formula	space group	system	theory	remark	result	measured
tetragonal BaCd2AgGe	I4mm	-	PBEsol	-	formation energy -0.35 eV per atom	-
orthorhombic La2PtCu	Amm2	-	HSE06	-	calculated band gap 0.00 eV	-
tetragonal FePt2Zn	P4/mmm	-	LDA (VWN)	-	density of states within about 0.2 eV of the Fermi level 0.487 states/eV per atom; mean Fermi velocity 5.525 10⁵ m/s; spin polarisation near the Fermi level -38.24 %; largest spin moment on one atom 2.956 μB	-
monoclinic Ca2In3Sn	Cm	-	PET-OMAD-S (machine-learned potential)	-	lowest optical phonon at the zone centre (negative if imaginary) 37.26 cm⁻¹	-
monoclinic Rb2SrCd2S4	C2/m	-	PET-OMat-S+D3(BJ) (machine-learned potential)	-	formation energy -1.26 eV per atom	-
rhombohedral B12AsP	R3m	-	LDA	doubtful: it includes the strain energy of another functional's geometry	energy of mixing from B6P and B6As in the R-3m structure 3.870 meV/atom	-
Pd3Pt3GeSi2	P-6	-	r2SCAN	-	volume 14.7 Å³ per atom	-
orthorhombic WPt	Pmma	-	sX-LDA	-	mean Fermi velocity 5.494 10⁵ m/s	-
tetragonal Zr2AlSb3	P-4m2	-	HSE06	-	density of states within about 0.2 eV of the Fermi level 0.302 states/eV per atom	-
hexagonal MgMoN2	P6_3/mmc	-1% [0001] uniaxial strain	HSE06	-	calculated smallest direct gap 2.395 eV; energy relative to the unstrained cell 1.670 meV/atom; uniaxial stress, positive in tension -5.634 GPa	-
tetragonal Ta2MoNi	P4/mmm	-	HSE06	-	formation energy -0.15 eV per atom	-
gamma-KNO3	-	-	PBEsol	-	volume 15.2 Å³ per atom	volume 15.92 Å³/atom (diffraction)
BaCaPBr	R-3m	-	PBEsol	-	formation energy -1.58 eV per atom	-
orthorhombic GeCu2O4	Fddd	(110) biaxial strain, ε = -1%	HSE06	-	lowest optical phonon at the zone centre (negative if imaginary) 115.2 cm⁻¹	-
triclinic InFeF6	P-1	-1.5% [11-20] uniaxial strain	PBEsol	-	volume 14.0 Å³ per atom	-
orthorhombic ZrTiNb2N4	Pmmm	lattice parameters set to ZrTiV2N4 values	MVS	-	calculated band gap 0.00 eV	-